First-principles data

ordered Rb0.5Li0.5I (Immm) by r2SCAN meta-GGA (remark: doubtful) → harmonic mean of the directional hole effective masses 0.967 m_e
C1 Mn2 (I4/mcm) by OFR2 → density of states within about 0.2 eV of the Fermi energy 1.022 states/eV per atom, spin polarisation near the Fermi level 46.03 %, largest on-site spin moment 1.966 μB
hcp Ba by DFT (PBEsol) (remark: doubtful) → Hill-averaged Poisson ratio 0.274, isotropic aggregate V_S 1.069 km/s, elastic Debye temperature θ_D 91.64 K; vs experiment: Ba (Im-3m): Debye temperature = 110 K (approximate value); Ba (W type (bcc), Im-3m): transverse speed of sound = 1160 m/s, or 1.16 km/s; Ba (bcc, Im-3m): Poisson's ratio = 0.28
Ca1 Cl1 O2 Sb1 (P2_1/m), -1% (001) biaxial strain by DFT (PBEsol) → volume per atom 18 Å3/atom
Be1 Hg4 Te5 (I-4) by mBJ → effective mass of electrons 0.06 m_e
rhombohedral Se (R-3), at p = 4 GPa by DFT-LDA → volume per atom 22 Å3/atom; vs experiment: Se (R-3) at ambient pressure: volume = 27.51 Å³/atom (diffraction)
K2SbO3F (I4mm) by SevenNet-0 (machine-learned potential) (remark: without LO-TO splitting) → top zone-centre optical mode 678 cm-1
Ba1 Ge1 In1 (C2/m) by r2SCAN+D3(BJ) → density of states within about 0.2 eV of the Fermi energy 0.127 states/eV per atom
Mo1 Se4 Sn1 (Cm) by HISS+SOC → density of states within about 0.2 eV of the Fermi energy 0.309 states/eV per atom
α-N (Pa-3), at p = 3 GPa by vdW-DF-cx → volume per atom 16 Å3/atom
Mn1 O1 Zr3 (Pm-3m) by PBEsol+U (remark: doubtful) → volume per atom 17 Å3/atom
Al1 N1 by r2SCAN meta-GGA → Hill shear modulus 133.9 GPa, aggregate Young's modulus Y (VRH) 331.9 GPa, elastic constant C11 412.0 GPa, elastic constant C12 139.7 GPa, elastic constant C13 105.8 GPa, elastic constant C33 387.5 GPa; vs experiment: shear modulus = 131 GPa (ceramic, average over several tests, plate impact tests), Young's modulus = 350 GPa (hexagonal, ceramic, approximate), C11 = 410 GPa (wurtzite, 300 K), C12 = 140 GPa (hexagonal, single crystal, extracted by fitting measured SAW data, surface acoustic wave velocities), C13 = 99 GPa (wurtzite, 298 K), C33 = 395 GPa (hexagonal, single crystal, 298 K)